rhombohedral BiSbSeTe2 [R3m] by MACE-MPA-0+D3(BJ) (machine-learned potential) => average volume per atom 30.9 Å3/atom
Mg2CdZnO4 [P4/mmm] by DFT-PBEsol => average volume per atom 10.6 Å3/atom
rhombohedral Zr2CN [R-3m] by DFT-PBE => average volume per atom 12.5 Å3/atom
orthorhombic iron tetraboride (FeB4) [Pnnm] by DFT-PBEsol => average volume per atom 7.0 Å3/atom; vs observed: volume 7.28 Å³/atom (diffraction)
monoclinic Hf3ZrTeS4Se3 [Cm] by PBE+D3(BJ) => average volume per atom 23.8 Å3/atom
monoclinic In5AlN4P2 [Cm] by DFT-PBE => average volume per atom 17.9 Å3/atom
rhombohedral Mg2HfSnO6 (magnesium hafnium tin oxide) [R3] by DFT-PBEsol => average volume per atom 11.2 Å3/atom
monoclinic Fe6CoPtPd2Ni2 [Cm] by EAM (force field) => average volume per atom 12.2 Å3/atom